DFT results

Task: estimate the optB88-vdW result for AgAu₃In₂ (space group P3m1) (remark: doubtful: it includes the strain energy of another functional's geometry).
Answer: formation enthalpy 0.05 eV atom⁻¹

Q: What does optB88-vdW give for Cd₂Te₇Zn₅ (space group R3m) (remark: doubtful: it includes the strain energy of another functional's geometry)?
A: The formation enthalpy is -0.35 eV atom⁻¹.

Task: estimate the r2SCAN+rVV10 result for Ge₂Sb₄SeTe₇ (space group Pm).
Answer: formation enthalpy -0.12 eV atom⁻¹

Task: estimate the DFT (r2SCAN) result for C15 Co₂Zr.
Answer: formation enthalpy -0.16 eV atom⁻¹
When it is measured, the formation enthalpy is -107 kJ/mol, or -0.371 eV/atom (298 K, direct synthesis calorimetry).

Task: estimate the WC result for GeNi₄Si₃ (space group P4mm) (remark: doubtful: it includes the strain energy of another functional's geometry).
Answer: formation enthalpy -0.43 eV atom⁻¹

Q: What does r2SCAN+rVV10 give for AuBa₆Mg (space group I4/mmm)?
A: The formation enthalpy is -0.16 eV atom⁻¹.

Task: estimate the hybrid DFT (HSE06) result for Ni₂PtTa (space group P4/mmm).
Answer: formation enthalpy -0.37 eV atom⁻¹

Task: estimate the hybrid DFT (HSE06) result for Co₂CrGaO₆ (space group R3) (remark: doubtful: it includes the strain energy of another functional's geometry).
Answer: formation enthalpy -1.74 eV atom⁻¹

Q: What does PET-MAD-S 1.6 (machine-learned potential) give for B₁₃P₂ (space group R3̄m)?
A: The formation enthalpy is -0.02 eV atom⁻¹.
Experiment gives it a formation enthalpy of -167 kJ/mol (298 K).

Task: estimate the hybrid DFT (HSE06) result for Nb2CrMn3Ru6 (space group C2/m) (remark: doubtful: it includes the strain energy of another functional's geometry).
Answer: formation enthalpy -0.21 eV atom⁻¹

Q: What does DFT-LDA give for Ca₂Ni₁₁PdTa₂ (space group I4/mmm) (remark: doubtful: it includes the strain energy of another functional's geometry)?
A: The formation enthalpy is -0.13 eV atom⁻¹.

Q: What does DFT (PBEsol) give for CsTcBr6 (space group R-3m)?
A: The formation enthalpy is -0.82 eV atom⁻¹.

Q: What does DFT (PBEsol) give for Ag₄LuO₈Y (space group I4̄)?
A: The formation enthalpy is -1.42 eV atom⁻¹.

Task: estimate the DFT-LDA result for GeS₂SnTe₂ (space group P3̄m1).
Answer: formation enthalpy -0.13 eV atom⁻¹

Q: What does RPA@r2SCAN give for TaCu2 (space group Immm)?
A: The formation enthalpy is 0.17 eV atom⁻¹.

Task: estimate the WC result for AgAl₅NiRh (space group P3m1) (remark: doubtful: it includes the strain energy of another functional's geometry).
Answer: formation enthalpy -0.42 eV atom⁻¹